{"compound": "AgCl (silver(I) chloride)", "space_group": "R3m", "method": "mTASK", "calculated widest band gap in the vicinity of the Fermi level [eV]": 3.237, "calculated ε(lowest unoccupied) − ε(highest occupied) [eV]": 3.237, "expt.": "AgCl (Fm-3m): band gap 3.25 eV"}